- Mg$_3$CTe (Pm$\bar{3}$m), under biaxial strain of +1.2% in the (001) plane: HSE06@PBE calculated energy gap 1.36 eV
- vacancy-ordered double perovskite rubidium hexabromostannate, under 1 GPa pressure: GGA-PBEsol (remark: without LO-TO splitting) ω$_{max}$(Γ) 217 cm⁻¹
- rhombohedral LaAlO3 (R-3c), at 12 GPa: GGA-PBEsol minimum optical phonon frequency ω$_{min}$ at the Γ point (imaginary modes negative) 29.07 cm⁻¹, ⟨ε$_∞$⟩ 4.789 [lab value: LaAlO3 (perovskite, R-3c) at ambient pressure: electronic permittivity 4.51 (single crystal, FTIR reflectivity with factorized TO-LO fit)]
- AgBiTa$_4$O$_{12}$ (P$\bar{1}$): SevenNet-0 (machine-learned potential) minimum optical phonon frequency ω$_{min}$ at the Γ point (imaginary modes negative) 46.30 cm⁻¹
- BeBr2 (Ibam): HSE06@PBE calculated energy gap 6.53 eV
- ordered HfS$_{1.5}$Se$_{0.5}$, 2D sheet, in-plane uniaxial ε = +3%, ⊥ shortest lattice translation, other dimensions kept constant: GGA-PBE CBM depth below vacuum 5.01 eV
- Co3Ni2Si10 (R-3m), -2.4% biaxial strain in the (11-20) plane: GGA-PBE V/N 12.6 Å3/atom
- ordered In$_{0.75}$Al$_{0.25}$N (Pm), -2% [100] uniaxial strain: GGA-PBEsol V/N 14.0 Å3/atom
- Ti7NiSi8 (Pm), +1.2% biaxial strain in the (001) plane: LDA calculated energy gap 0.00 eV
- Ru$_4$CSi$_3$ (R3): RPBE V/N 13.0 Å3/atom
- HfSO4, sheet: HSE06@PBE (remark: doubtful: the step to a band edge, which was taken from another method's bands, may not hold here) CBM depth below vacuum 4.49 eV
- ordered In$_{0.25}$Ga$_{0.75}$As (P$\bar{4}$m2): PET-MAD-S 1.6 (machine-learned potential) V/N 24.2 Å3/atom
- LiLaBr$_4$ (R$\bar{3}$m): PBE+D3(BJ) E$_{form}$ -1.74 eV per atom
- Al$_3$NSb$_2$ (P3m1), -3.6% biaxial strain in (0001), no Poisson relaxation: PBEsol+D3(BJ) (remark: doubtful: it includes the strain energy of another functional's geometry) strain energy E$_s$ -21.70 meV per atom
- α-gallium(III) oxide: MACE-MPA-0 (machine-learned potential) V/N 10.0 Å3/atom [lab value: Ga2O3 (C2/m): volume 10.44 Å³/atom (273 K, diffraction)]
- Sn$_3$S$_2$Se (I4/mmm): GGA-PBEsol (remark: without LO-TO splitting) ω$_{max}$(Γ) 170 cm⁻¹
- NbMoSSe3 (P3m1): rev-vdW-DF2 mean density of states in a window of roughly ±0.2 eV centred on E$_F$ 0.460 states/eV per atom
- iron(II) oxide (FeO) (Fm$\bar{3}$m): GGA-PBE mean density of states in a window of roughly ±0.2 eV centred on E$_F$ 0.606 states/eV per atom, ⟨v$_F$⟩ 3.220 10⁵ m/s, spin polarization P close to the Fermi level -98.98 %, maximum local spin moment 3.441 μ_B [lab value: ordered moment 4.03 μB (for Fe, for the composition Fe₀.₉₉O, at 8 K, by neutron diffraction, on a powder)]
- rubidium graphite (RbC$_8$) (P6/mmm), under biaxial strain of +1.5% in the (0001) plane: GGA-PBE V/N 14.0 Å3/atom
- Ruddlesden–Popper Sr3Ti2O7 (I4/mmm): GGA-PBE V/N 13.2 Å3/atom [lab value: volume 12.92 Å³/atom (diffraction)]
- ordered Sn$_{0.5}$Si$_{0.5}$C (P3m1): GGA-PBE (remark: without LO-TO splitting) ω$_{max}$(Γ) 822 cm⁻¹
- Co$_3$Cu$_4$Ga (P3m1): GGA-PBE magnetic moment per atom 0.60 μ_B/atom
- Sr2ZrNbO6 (I4/m), -1.2% biaxial strain in the (100) plane: CHGNet 0.3.0 (machine-learned potential) strain energy E$_s$ 2.241 meV per atom, average of the two in-plane principal stresses (tension taken as positive) -2.206 GPa
- PbBiFeTiO$_6$ (Imm2), under biaxial strain of +2% in the (001) plane: GGA-PBEsol (remark: doubtful) hole conductivity effective mass (directional harmonic mean) 1.767 m_0